DFT results

KHg (P-1) by r²SCAN → volume 37.4 Å³ per atom; vs observed: volume = 36.73 Å³/atom (diffraction)